DFT results

- β-LiSn: r²SCAN density of states within about 0.4 eV of the Fermi energy 0.241 states/eV per atom
- cubic Np<sub>4</sub>O<sub>3</sub>S (Pm-3m, No. 221), Ta incorporated on the Np sublattice (next to 4 O and 2 S), 6.25% Ta-doped: GGA-PBEsol (remark: doubtful) density of states within about 0.4 eV of the Fermi energy 1.997 states/eV per atom, spin polarisation in the vicinity of the Fermi level 72.80 %
- Ba2Pd3Ga4Sn (C222), neutral Pd vacancy (5-fold site), 30-atom cell: r²SCAN average nearest-neighbor outward relaxation at the defect site -0.032 Å, maximum host-atom displacement Δr<sub>max</sub> 0.557 Å
- FeSi2 (P4/mmm), (101) surface, 9.5 Å film: r²SCAN work function Φ 4.59 eV; vs measured: FeSi2 (Cmce): work function = 4.7 eV (film, ultraviolet photoelectron spectroscopy)
- tetragonal Ag<sub>2</sub>Co<sub>3</sub>Cu<sub>2</sub> (I4mm, No. 107): GGA-PBEsol density of states within about 0.2 eV of the Fermi energy 0.892 states/eV per atom, spin polarisation in the vicinity of the Fermi level -65.62 %, G<sub>VRH</sub> 62.27 GPa, Hill-averaged Young's modulus 166.0 GPa, c<sub>11</sub> 268.9 GPa, c<sub>12</sub> 93.15 GPa
- orthorhombic Si<sub>6</sub>Ti<sub>2</sub>V(001) (C222, No. 21), film thickness 6.5 Å: SevenNet-0 (machine-learned potential) surface energy σ 1.55 J/m2
- tetragonal InPd<sub>14</sub>Sb (P4/mmm, No. 123), neutral antisite In on the Pd sublattice (site 4 of 5), 32-atom supercell, elemental reference states: PET-OMat-S (machine-learned potential) defect formation energy -1.89 eV
- orthorhombic BiNiZr (Cmcm, No. 63): HSE06+D3(BJ) (remark: doubtful: it includes the strain energy of another functional's geometry) heat of formation -0.43 eV/atom